DFT results

| formula | space group | system | functional | remark | result | lab value |
|---|---|---|---|---|---|---|
| Hf0.5Zr0.5O2 in space group Pca2₁ (No. 29) | - | (001) thin film under -2% biaxial strain, one quasirandom Hf16Zr16O64 supercell | r²SCAN | not checked against measurements | unit-cell parameter a 5.161 Å; lattice constant b 4.950 Å; lattice constant c 5.145 Å | - |
| TiO2 in the rutile structure with Al on 2 of the Ti sites and 1 O site left vacant in 16 formula units | - | lowest-energy configuration found, (110) film epitaxially strained to SnO2, space group P1, axes of the ideal rutile cell with a ≤ b | PBEsol | not checked against measurements; the rutile cell can't hold a distortion that may lower it; for one orientation of the dopants | cell parameter a 4.545 Å; lattice parameter b 4.594 Å; lattice parameter c 3.212 Å; volume per f.u. 33.45 Å³; largest deviation of α, β or γ from 90° 3.9 ° | - |
| perovskite (SrHfO3)_8 containing 2 substitutional Ca at Sr positions | - | one quasirandom cell at its zero-stress lattice parameters, P21/m space group, pseudocubic axes ordered a ≤ b ≤ c | LDA | not checked against measurements | cell parameter a 4.006 Å; lattice parameter b 4.009 Å; lattice parameter c 4.025 Å; volume per f.u. 64.66 Å³; average cation–anion–cation bond angle between linked octahedra 152.6 °; largest deviation of α, β or γ from 90° 0.8 ° | - |
| vacancy-compensated Hf-doped AlN in the layered hexagonal phase, kept flat, with 12.5% Hf and 4.17% vacancies per cation site | - | relaxed lattice parameters and positions (zero stress), one Al40Hf6N48 SQS, no configurational averaging | PBEsol | not checked against measurements | unit-cell parameter a 3.356 Å; lattice constant c 4.234 Å | - |
| Ga0.75Sc0.25N with 4.17% cation-site La doping in the layered-hexagonal (h-BN-type) phase, layers held planar | - | relaxed lattice parameters and positions (zero stress), one Ga34Sc12La2N48 SQS, no configurational averaging | LDA | not checked against measurements | unit-cell parameter a 3.425 Å; lattice constant c 4.577 Å | - |
| V-substituted orthorhombic Pca2_1 Hf0.5Zr0.5O2 (V on 12.5% of cation sites) compensated by vacancies on 3.12% of cation sites | - | relaxed lattice parameters and positions (zero stress), one Zr14Hf13V4O64 SQS, no configurational averaging | r²SCAN | not checked against measurements | unit-cell parameter a 5.371 Å; lattice constant b 4.999 Å; lattice constant c 5.079 Å | - |
| wurtzite AlN doped with 25% La on the cation sites, with the dopants aligned in continuous columns along the c axis | - | Al36La12N48 periodic cell, no epitaxial constraint, relaxed lattice | HSE06 | not checked against measurements | unit-cell parameter a 3.311 Å; lattice constant c 5.267 Å | - |
| AlN with 33.3% cation-site Gd doping in the layered-hexagonal (h-BN-type) phase, layers held planar | - | lattice-matched in plane to wurtzite (0001), biaxially strained by -1%, one SQS supercell (Al32Gd16N48) | r²SCAN | not checked against measurements | unit-cell parameter a 3.322 Å; lattice constant c 5.295 Å | - |
| wurtzite ZnO with Cd on 41.7% of the cation sites | - | stress-free, one quasi-random Zn28Cd20O48 cell | r²SCAN | not checked against measurements | unit-cell parameter a 3.391 Å; lattice constant c 5.413 Å | - |
| wurtzite-structure ZnO with 33.3% of its cation sites occupied by Mg | - | (0001) thin film under -1% biaxial strain, one quasirandom Zn32Mg16O48 supercell | PBEsol | not checked against measurements | unit-cell parameter a 3.212 Å; lattice constant c 5.232 Å | - |
| polar Pca2₁ Hf0.5Zr0.5O2 containing Yb on 12.5% of cation sites together with compensating O-site vacancies on 3.12% of O sites | - | relaxed lattice parameters and positions (zero stress), one Hf14Zr14Yb4O62 SQS, no configurational averaging | r²SCAN | not checked against measurements | unit-cell parameter a 5.263 Å; lattice constant b 5.081 Å; lattice constant c 5.129 Å | - |
| wurtzite AlN with Be on 25% of the cation sites and Ti on 25% of the cation sites | - | stress-free, one quasi-random Al24Be12Ti12N48 cell | PBEsol | not checked against measurements | unit-cell parameter a 3.129 Å; lattice constant c 4.744 Å | - |
| polar orthorhombic (Pca21) Hf0.5Zr0.5O2 with Sr on 3.12% of the cation sites and compensating vacancies on 1.56% of the O sites | - | (001) film at 0% biaxial strain, one quasi-random Zr16Hf15SrO63 cell | PBEsol | not checked against measurements | unit-cell parameter a 5.253 Å; lattice constant b 5.040 Å; lattice constant c 5.080 Å | - |
| rock salt ZnO with Ca on 33.3% of the cation sites | - | stress-free, one quasi-random Zn32Ca16O48 cell | r²SCAN | not checked against measurements | unit-cell parameter a 4.459 Å | - |
| a random zinc-blende Ga0.667In0.333As alloy | - | - | r²SCAN | - | a-axis lattice parameter 5.813 Å; average As-Ga bond length 2.470 Å; average As-In bond length 2.618 Å | - |
| Pca21-phase HfO2 doped with 6.25% La and 6.25% Sc (cation-site basis) and containing 3.12% compensating O vacancies (O-site basis) | - | relaxed lattice parameters and positions (zero stress), one Hf28La2Sc2O62 SQS, no configurational averaging | PBEsol | not checked against measurements | unit-cell parameter a 5.244 Å; lattice constant b 5.035 Å; lattice constant c 5.092 Å | - |
| layered hexagonal (held flat) AlN with Sc on 33.3% of the cation sites | - | clamped to the wurtzite phase's (0001) plane at -3% biaxial strain, one quasi-random Al32Sc16N48 cell | LDA | not checked against measurements | unit-cell parameter a 3.148 Å; lattice constant c 4.526 Å | - |
| TiO2 (rutile phase, 8-f.u. supercell, 1 Ti replaced with Sn) | - | (110) epi layer, fully strained to MoO2, sp. gr. Cm, ideal rutile cell setting, a ≤ b | r²SCAN+rVV10 | not checked against measurements | cell parameter a 4.769 Å; lattice parameter b 4.769 Å; lattice parameter c 2.781 Å; volume per f.u. 31.60 Å³; largest deviation of α, β or γ from 90° 2.1 ° | - |
| B3-type AlN with Nd at 16.7% cation-site occupancy | - | relaxed lattice parameters and positions (zero stress), one Al40Nd8N48 SQS, no configurational averaging | PBEsol | not checked against measurements | unit-cell parameter a 4.545 Å | - |
| GaN (wurtzite), Ca content 8.33% and Hf content 8.33% of cation sites | - | relaxed lattice parameters and positions (zero stress), one Ga40Ca4Hf4N48 SQS, no configurational averaging | PBEsol | not checked against measurements | unit-cell parameter a 3.266 Å; lattice constant c 5.230 Å | - |
| wurtzite GaN with Gd on 41.7% of the cation sites | - | stress-free, one quasi-random Ga28Gd20N48 cell | r²SCAN+rVV10 | not checked against measurements | unit-cell parameter a 3.466 Å; lattice constant c 5.400 Å | - |
| rock salt Al0.75Sc0.25N with Hf on 18.8% of the cation sites and compensating vacancies on 6.25% of the cation sites | - | stress-free, one quasi-random Al24Sc12Hf9N48 cell | LDA | not checked against measurements | unit-cell parameter a 4.253 Å | - |
| polar Pca2₁ Hf0.75Zr0.25O2 containing Ga on 6.25% of cation sites together with compensating O-site vacancies on 1.56% of O sites | - | relaxed lattice parameters and positions (zero stress), one Hf23Zr7Ga2O63 SQS, no configurational averaging | HSE06 | not checked against measurements | unit-cell parameter a 5.252 Å; lattice constant b 5.027 Å; lattice constant c 5.062 Å | - |
| perovskite BaCeO3 | - | stress-free, space group Pnma, pseudocubic axes a ≤ b ≤ c | PBEsol | - | cell parameter a 4.367 Å; lattice parameter b 4.382 Å; lattice parameter c 4.382 Å; volume per f.u. 83.86 Å³ | - |
| rutile TiO2 codoped with 1 Al_Ti and 1 Sb_Ti per 8 f.u. | - | minimum-energy configuration among those examined, no residual stress, sp. gr. Cm, rutile parent-cell axes (a ≤ b) | PBEsol | not checked against measurements | cell parameter a 4.588 Å; lattice parameter b 4.588 Å; lattice parameter c 2.956 Å; volume per f.u. 31.10 Å³; largest deviation of α, β or γ from 90° 0.1 ° | - |
| HfIrSn | P-62m | - | r²SCAN | - | a-axis lattice constant 7.298 Å; lattice parameter c 3.702 Å | - |
| Ba2Bi3 intermetallic | Immm | lattice parameters a < b < c | r²SCAN | without dispersion, so weakly bound layers or chains may lie too far apart | a-axis lattice constant 4.827 Å; lattice parameter b 7.959 Å; lattice parameter c 10.245 Å | a = 4.819, b = 7.989, c = 9.982 Å (293 K, diffraction, on the paper's own axes) |
| polar orthorhombic Pca21 phase of HfO2 in which yttrium replaces 6.25% of the cations, filling consecutive cation planes normal to c one at a time, and 1.56% of the oxygen atoms are removed for charge balance | - | Hf30Y2O63 periodic cell, no epitaxial constraint, relaxed lattice | r²SCAN | not checked against measurements | unit-cell parameter a 5.256 Å; lattice constant b 5.048 Å; lattice constant c 5.085 Å | - |
| wurtzite Al0.67Sc0.33N with Mg on 4.17% of the cation sites and Ti on 4.17% of the cation sites | - | stress-free, one quasi-random Al28Sc16Ti2Mg2N48 cell | HSE06 | not checked against measurements | unit-cell parameter a 3.286 Å; lattice constant c 4.988 Å | - |
| perovskite (SrTiO3)_4 containing 1 Sr-site La and 1 Ti-site Al | - | lowest arrangement found, (111) film at -2% biaxial strain, space group P1, pseudocubic axes a ≤ b ≤ c | r²SCAN+rVV10 | not checked against measurements; for one orientation of the dopants | cell parameter a 3.819 Å; lattice parameter b 3.823 Å; lattice parameter c 3.850 Å; volume per f.u. 56.16 Å³; average cation–anion–cation bond angle between linked octahedra 170.3 °; largest deviation of α, β or γ from 90° 1.4 ° | - |
| rutile TiO2 with 2 Ca for Ti and 2 O vacancies in 8 formula units | - | lowest arrangement found, stress-free, space group Ima2, the ideal rutile cell's axes a ≤ b | r²SCAN+rVV10 | not checked against measurements; the rutile cell is probably only metastable; the rutile cell is partly reconstructed | cell parameter a 4.739 Å; lattice parameter b 4.739 Å; lattice parameter c 3.204 Å; volume per f.u. 35.44 Å³; largest deviation of α, β or γ from 90° 9.9 ° | - |
| Y-substituted SrTiO3 perovskite (2 Y replacing Sr, 1 Sr vacancy, 4-f.u. cell) | - | lowest in energy of the configurations tested, no applied stress, space group Pm, referred to pseudocubic axes a ≤ b ≤ c | PBEsol | not checked against measurements | cell parameter a 3.782 Å; lattice parameter b 3.823 Å; lattice parameter c 3.842 Å; volume per f.u. 55.53 Å³; average cation–anion–cation bond angle between linked octahedra 152.6 °; largest deviation of α, β or γ from 90° 1.4 ° | - |